Computed values

USeS (P-62m) by r2SCAN → mean atomic volume 22.1 Å3/atom
TbNbO4 (Cmcm) by r2SCAN → mean atomic volume 16.4 Å3/atom [observed: TbNbO4 (C2/c): volume = 12.99 Å³/atom (296 K, diffraction)]
CsYZnS3 (Cmcm) by r2SCAN → magnetic moment per atom 0.00 μB per atom
Ra2BaMoO6 (I4/m) by r2SCAN → magnetic moment per atom 0.00 μB per atom
Li4NbS2Cl3 (P-6m2) by HSE06+D3 → magnetic moment per atom 0.00 μB per atom
K5NiSi2O8 (Cc) by r²SCAN+U → site magnetic moment (max.) 0.80 Bohr magnetons, net magnetization 0.00 T, E(lowest non-FM order) − E(FM) -4 meV per magnetic atom
Pd3Ga (Pm-3m) by PBE → mean atomic volume 15.1 Å3/atom
RbCoSn3 (P63/mmc) by r²SCAN+rVV10 → mass per unit volume 5.01 g/cc, cohesive energy per atom 3.31 eV per atom, electronic density of states at the Fermi level N(E_F) 0.16 per eV per atom
K2Ti2O5 (C2/c) by r²SCAN+U → formation energy per atom -2.86 eV per atom
La4Mn3I (Im-3m) by PBE → mass per unit volume 6.41 g/cc, cohesive energy per atom 3.60 eV per atom, electronic density of states at the Fermi level N(E_F) 1.61 per eV per atom
V2AsCl (R-3m) by HSE06 → calculated electronic band gap 2.42 eV
MnCoB (Amm2) by r2SCAN → magnetic moment per atom 1.51 μB per atom